Computed values

BLYP predicts that Ru2Ge3 (P-4c2) has a volume of 16.6 Å³ per atom. Experiment gives it a volume of 14.76 Å³/atom (diffraction). r²SCAN+rVV10 predicts that cubic cesium silver bismuth chloride has a volume of 30.8 Å³ per atom. Experiment gives Cs2AgBiCl6 (Fm-3m) a volume of 31.43 Å³/atom (293 K, diffraction). QSGW with the vertex gives CsCl-type thallous chloride (based on the r²SCAN-rVV10 crystal structure) a calculated band gap of 3.91 eV. Measurements on it find a band gap of 3.2 eV (single crystal, luminescence excitation spectra). optB88-vdW predicts that osbornite (titanium mononitride) (remark: the same as without the splitting, since it is a metal in optB88-vdW) has a highest phonon at Γ with LO-TO splitting of 515 cm⁻¹. B3LYP gives KAg2SbS3 (#2) a volume of 27.6 Å³ per atom. Experiment gives KAg2SbS3 (P-1) a volume of 24.70 Å³/atom (293 K, diffraction). HSE06+D3 predicts that calomel (dimercury dichloride) has a formation energy of -0.69 eV per atom. Experiment gives it a formation enthalpy of -264.2 kJ/mol for Hg2Cl2 (298 K). r²SCAN+D4 predicts that YGa2 (P6/mmm) has a volume of 20.6 Å³ per atom. As measured, YGa2 (P6/mmm) has a volume of 21.05 Å³/atom (diffraction). r²SCANh gives hexagonal Na3Sb (P63/mmc) a calculated least direct gap of 1.34 eV. As measured, it has a band gap of 1.1 eV (α). DFT-PBE gives double perovskite Ba2EuSbO6 a spin moment of Eu of 5.94 μB. PBE+U predicts that red bronze KMo3O9 (remark: in its own antiferromagnetic order) has a magnetic moment of 0.00 μB per atom. r²SCAN, at 300 K with vibrations gives 312 MAX phase Ti3GeC2 a volume of 12.4 Å³ per atom. B3LYP gives alpha-disodium tetraborate a calculated least direct gap of 6.63 eV. hybrid DFT (HSE06) predicts that osmium(VIII) oxide (OsO4) (#15) has a lattice constant a of 9.979 Å, a lattice constant b of 4.954 Å, a lattice constant c of 9.237 Å and a cell angle β of 116.34 degrees. evGW0 gives calcium iodide (CaI2) (#164) (based on the r²SCAN-rVV10 crystal structure) a calculated least direct gap of 7.02 eV. DFT (r2SCAN) predicts that rock salt magnesium sulphide has an isotropic shear modulus of 57.5 GPa, an isotropic Young's modulus of 139 GPa, an isotropic Poisson's ratio of 0.209, an elastic constant C11 of 151 GPa, an elastic constant C12 of 44.0 GPa and an elastic constant C13 of 44.0 GPa. hybrid DFT (HSE06) predicts that hcp Ru (P63/mmc) has a volume of 13.2 Å³ per atom. Experiment gives it a volume of 13.57 Å³/atom (diffraction). DFT-PBEsol predicts that terbium mononitride (TbN) (#225) has an isotropic shear modulus of 129 GPa, an isotropic Young's modulus of 309 GPa, an isotropic Poisson's ratio of 0.201, an elastic constant C11 of 364 GPa, an elastic constant C12 of 77.0 GPa and an elastic constant C13 of 77.0 GPa. HLE17 gives BaCuSeF (P4/nmm) (on the r2SCAN structure) a calculated least direct gap of 2.33 eV. Experiment gives it a band gap of 3.0 eV (P4/nmm, 298 K, bulk, undoped). DFT-PBE predicts that potassium tetrasilicate wadeite has a volume of 12.5 Å³ per atom. As measured, it has a volume of 12.00 Å³/atom (diffraction). r²SCANh gives fluorite thorium oxide an isotropic shear modulus of 96.8 GPa, an isotropic Young's modulus of 251 GPa, an isotropic Poisson's ratio of 0.296, an elastic constant C11 of 381 GPa, an elastic constant C12 of 116 GPa and an elastic constant C13 of 116 GPa. In the lab, it shows a shear modulus of 100.6 GPa (ceramic, pore-free), a Young's modulus of 239 GPa (ceramic, 298 K, extrapolated to zero porosity), a Poisson's ratio of 0.28 (303 K, density 9700 kg/m3), a C11 of 367 GPa (cubic, single crystal, 298 K) and a C12 of 106 GPa (fluorite, single crystal, 300 K, ultrasonic pulse-echo). PBE+D3 predicts that B2 cesium chloride has a longitudinal speed of sound of 2.75 km/s, a transverse speed of sound of 1.57 km/s and a Debye temperature of 157 K. In experiments on it, the longitudinal speed of sound is 2.839 km/s (CsCl structure, polycrystal, derived from elastic constants and density, VRH average), the transverse speed of sound is 1.576 km/s (CsCl type, 293 K, Hill average from single-crystal constants, ultrasonic pulse) and the Debye temperature is 175 K (from measurements near half the Debye temperature). DFT-PBE predicts that cobalt difluoride (CoF2) (#136) has a bulk modulus of 102 GPa. In experiments on it, the bulk modulus is 102 GPa. revPBE+D3 gives scandium silicide (Sc5Si3) (#193) a volume of 18.6 Å³ per atom. G₀W₀@r²SCAN predicts that KAg2PS4 (#121) (at the r2SCAN geometry) has a calculated least direct gap of 3.23 eV.